rhombohedral Ba2CuO2I [R-3m]; GGA-PBEsol; volume 26.8 Å³ per atom; vs measured: Ba2CuO2I (P21/m): volume = 28.10 Å³/atom (diffraction)
zinc-blende BP [F-43m], at 20 GPa; r2SCAN meta-GGA; volume 10.5 Å³ per atom; vs measured: BP (F-43m) at ambient pressure: volume = 11.68 Å³/atom (diffraction)